{"formula": "Ti₂Pt₂Se₇Te", "sg": "Pm, #6", "case": "neutral vacant selenium site (site 6 of 7), 24-atom host supercell, chemical potentials taken from the elemental phases", "xc": "rVV10", "energy of formation [eV]": 1.6}
{"formula": "KMgSbCl₆", "sg": "P312, #149", "xc": "GGA-PBEsol", "one-third of the trace of the high-frequency dielectric tensor": 3.145, "n_avg (long-wavelength limit, mean over directions)": 1.773, "birefringence n∥ − n⊥ relative to the optic axis": -0.168}
{"formula": "La₂Rh₂Au", "sg": "P4/mbm, #127", "case": "neutral native lanthanum interstitial, 30-atom host supercell, chemical potentials taken from the elemental phases", "xc": "MS-PBEl", "remark": "doubtful: it includes the strain energy of another functional's geometry", "energy of formation [eV]": 1.6}
{"formula": "Ba₂CdP₂", "sg": "Cmc2₁, #36", "case": "(100) surface, 6.7-Å-thick slab", "xc": "HSE", "CBM depth below vacuum [eV]": 2.3}
{"formula": "ScNi₂Si", "sg": "P6₃/mmc, #194", "case": "neutral vacant nickel site, 32-atom host supercell, chemical potentials taken from the elemental phases", "xc": "AM05", "remark": "doubtful: it includes the strain energy of another functional's geometry", "energy of formation [eV]": 1.7}
{"formula": "CaPtGe", "sg": "P2₁3, #198", "xc": "DFT-LDA", "mean density of states in a window of roughly ±0.4 eV centred on EF [states/eV per atom]": 0.308}
{"formula": "Ga₂PSb", "sg": "P1, #1", "case": "neutral antisite gallium on the antimony sublattice (site 1 of 2), periodic cell with 32 atoms", "xc": "GGA-PBEsol", "theoretical HOMO-LUMO gap [eV]": 0.000}
{"formula": "SrSnS₂F", "sg": "P4/nmm, #129", "case": "(100) surface, 3.9-Å-thick slab", "xc": "SCAN+rVV10", "mean density of states in a window of roughly ±0.2 eV centred on EF [states/eV per atom]": 0.675}
{"formula": "Fr₂NiCl₆", "sg": "Fm-3m, #225", "case": "(110) surface, 3.6-Å-thick slab", "xc": "r²SCAN+rVV10", "CBM depth below vacuum [eV]": 5.5}
{"formula": "Nb₅W₄Al", "sg": "P4/mmm, #123", "xc": "GGA-PBEsol", "bulk modulus [GPa]": 223}
{"formula": "Cd₃Hg₂SeTe₄", "sg": "Imm2, #44", "case": "(100) surface, 6.8-Å-thick slab", "xc": "vdW-DF3-opt2", "theoretical band gap Eg [eV]": 0.9}
{"formula": "rock-salt TaC", "sg": "Fm-3m", "case": "Na substituting for Ta, 1 in 27", "xc": "HISS", "mean density of states in a window of roughly ±0.4 eV centred on EF [states/eV per atom]": 0.211}
{"formula": "BS₂", "sg": "P2₁/c, #14", "case": "carbon substituting for boron (site 2 of 2), 1 out of 8", "xc": "rVV10", "net spin magnetization integrated over the cell [μB]": 1, "largest on-site spin moment [μB]": 0.221}
{"formula": "Fe₂AgAl₃", "sg": "P4/mmm, #123", "xc": "GGA-PBEsol", "mean density of states in a window of roughly ±0.2 eV centred on EF [states/eV per atom]": 0.774, "degree of spin polarisation around EF [%]": -50.53, "Hill-averaged shear modulus GH [GPa]": 73.65, "aggregate Young's modulus Y (VRH) [GPa]": 189.8, "c11 [GPa]": 252.5, "c12 [GPa]": 118.7}
{"formula": "Mo₆PtNi", "sg": "P4/mmm, #123", "case": "neutral vacant nickel site, periodic cell with 32 atoms", "xc": "HSE", "mean density of states in a window of roughly ±0.4 eV centred on EF [states/eV per atom]": 0.697}
{"formula": "Hf₃ZrW₄Ag₄", "sg": "I4mm, #107", "xc": "r²SCAN+SOC", "remark": "doubtful: it includes the strain energy of another functional's geometry", "enthalpy of mixing ΔH_mix from the P4/nmm end members HfWAg and ZrWAg [meV/atom]": 2.510}
{"formula": "Pd₂SnSe₃", "sg": "P-3, #147", "case": "neutral native palladium interstitial, 36-atom host supercell, chemical potentials taken from the elemental phases", "xc": "r²SCAN", "energy of formation [eV]": -0.6}
{"formula": "AgZnTe₂", "case": "thin (110)-oriented layer, thickness of about 9 Å, with substitution of the outermost Te by Se", "xc": "GGA-PBEsol", "theoretical band gap Eg [eV]": 0.0}
{"formula": "Ca₂Ru₂O₇", "sg": "Imma, #74", "case": "iron substituting for ruthenium (site 1 of 2), 1 out of 8", "xc": "GGA-PBEsol", "remark": "doubtful", "energy of substitution [eV]": -0.4}
{"formula": "La₂Rh₂Pd", "case": "thin (100)-oriented layer, thickness ≈ 9 Å, indices referred to the ordered cell, Lu substituted for the outermost La", "xc": "HSE", "mean density of states in a window of roughly ±0.2 eV centred on EF [states/eV per atom]": 0.557}
{"formula": "VNbO₄", "sg": "P2/c, #13", "case": "sulfur substituting for oxygen (next to 2 Nb and 1 V), 1 out of 16", "xc": "vdW-DF2", "net spin magnetization integrated over the cell [μB]": 8, "largest on-site spin moment [μB]": 1.795}
{"formula": "ScTiCu₄Al₂", "sg": "P4/mmm, #123", "case": "silicon substituting for aluminum (14-fold site), 1 out of 8", "xc": "r²SCAN", "mean density of states in a window of roughly ±0.4 eV centred on EF [states/eV per atom]": 0.292}
{"formula": "In₄GaN₅", "sg": "R3m, #160", "xc": "HSE12", "theoretical widest band gap in the vicinity of the Fermi level [eV]": 1.049, "theoretical HOMO-LUMO gap [eV]": 1.049, "observed": "Ga0.2In0.8N (alloy, P63mc): band gap = 0.98 eV (film, 10 K, photoluminescence)"}
{"formula": "Al₃As₂Sb", "sg": "P1, #1", "case": "neutral vacant arsenic site (site 1 of 4), periodic cell with 24 atoms", "xc": "GGA-PBEsol", "average nearest-neighbor outward relaxation at the defect site [Å]": -0.121, "largest atomic shift in the host crystal [Å]": 0.621}